First-principles data

SiC in C2/m, -3.6% uniaxial strain along [100] / GGA-PBEsol / volume 10 Å³/atom; vs observed: unstrained SiC (27-layer polytype, R3m): volume = 10.34 Å³/atom (diffraction)
orthorhombic Cd<sub>3</sub>PbSe<sub>3</sub>Te in Pmm2 / GGA-PBEsol / volume 32 Å³/atom